First-principles data

At the HSE06 level, Mo₂AlC MAX phase in P6₃/mmc shows a volume of 13 Å³/atom. At the rVV10 level, Al₄S₄BrClI₂ in P1 shows a volume of 28 Å³/atom. According to r²SCAN, V₂SiO₅ in I4₁/amd (-4.5% axial strain in the [001] direction) has a volume of 11 Å³/atom. According to HSE06, LaYBi₂ in R3̄m ((101̄0) in-plane biaxial strain of +1%) has a volume of 34 Å³/atom. According to HSE06, LiGaSTe in Cc has a volume of 25 Å³/atom. According to PBEsol, KNaTa₂O₆ in Fm3̄m ((001) in-plane biaxial strain of -1.5%) has a volume of 12 Å³/atom. According to LDA, HfTaAg in P4/nmm has a volume of 18 Å³/atom. According to LDA, AuSn2Sb in R-3m has a volume of 25 Å³/atom. According to HSE03, Ba₂HgAsSb in P2₁/m has a volume of 37 Å³/atom. At the PET-MAD-S 1.6 (machine-learned potential) level, KTl2InBr4 in P2/m shows a volume of 37 Å³/atom. At the MACE-MPA-0 (machine-learned potential) level, Ca8N2Bi2TeSe in Amm2 shows a volume of 26 Å³/atom. At the MACE-MPA-0 (machine-learned potential) level, Ba₃Mg₃AsN₂H₃ in R3 shows a volume of 19 Å³/atom. At the r²SCAN level, FeTi in R-3m shows a volume of 13 Å³/atom. When FeTi (Pm-3m) is measured, the volume is 13.18 Å³/atom (diffraction). At the N12 level, CdHg₄S₃Te₂ in R3m shows a volume of 29 Å³/atom. At the PET-OMAD-S (machine-learned potential) level, n = 3 Ruddlesden–Popper Sr₄Ti₃O₁₀ ((001) in-plane biaxial strain of -1%) shows a volume of 12 Å³/atom. According to PBE0+SOC, FrBaF₃ in R3c has a volume of 26 Å³/atom. According to MACE-MPA-0+D3(BJ) (machine-learned potential), BiSb₃P₄O₄ in P1 has a volume of 20 Å³/atom. At the PBEsol level, Mn₃ReGa₄Si₄ in I4mm shows a volume of 12 Å³/atom. At the PET-OMat-S (machine-learned potential) level, Sn₆STe₅ in P3̄m1 (under 3 GPa) shows a volume of 29 Å³/atom. At the r²SCAN level, Al₄NAs₂Sb in I4̄2m (under 0.5 GPa) shows a volume of 20 Å³/atom. According to r²SCAN, YRu₂P₂ in I4/mmm has a volume of 16 Å³/atom. According to HSE06, TaSi₂ in Fddd has a volume of 15 Å³/atom. When TaSi2 (P6422) is measured, the volume is 14.47 Å³/atom (diffraction). At the r²SCAN level, Ga₃AlAs₃N in Pmm2 shows a volume of 19 Å³/atom. According to MACE-MPA-0+D3(BJ) (machine-learned potential), MgZnO₂ in R3m ((101̄0) in-plane biaxial strain of +3.6%) has a volume of 12 Å³/atom. At the r²SCAN level, PbMg₄Te₂SSe₂ in Cm shows a volume of 24 Å³/atom. At the LAK level, L10 CoPt in P4/mmm (+1.2% axial strain in the [110] direction) shows a volume of 14 Å³/atom. Measurements on unstrained CoPt (P4/mmm) find a volume of 13.34 Å³/atom (diffraction). At the r²SCAN level, WTaNbAl₉ in Fmm2 shows a volume of 15 Å³/atom. At the PBEsol level, WAs₂ in C2/m shows a volume of 17 Å³/atom. According to PET-OMat-S (machine-learned potential), V₂CrCo₆Al₃ in Immm has a volume of 12 Å³/atom. At the MS1 level, CaRuPtSi2 in I-4m2 shows a volume of 17 Å³/atom. According to BEEF-vdW, SO2 in Aea2 (at 1 GPa) has a volume of 19 Å³/atom. Measurements on SO2 (Aea2) at ambient pressure find a volume of 18.45 Å³/atom (143 K, diffraction). According to r²SCAN, InSn in P4/mmm (-2% uniaxial strain along [100]) (remark: doubtful: the k-mesh, or the interpolation on it, may be too coarse) has a volume of 27 Å³/atom.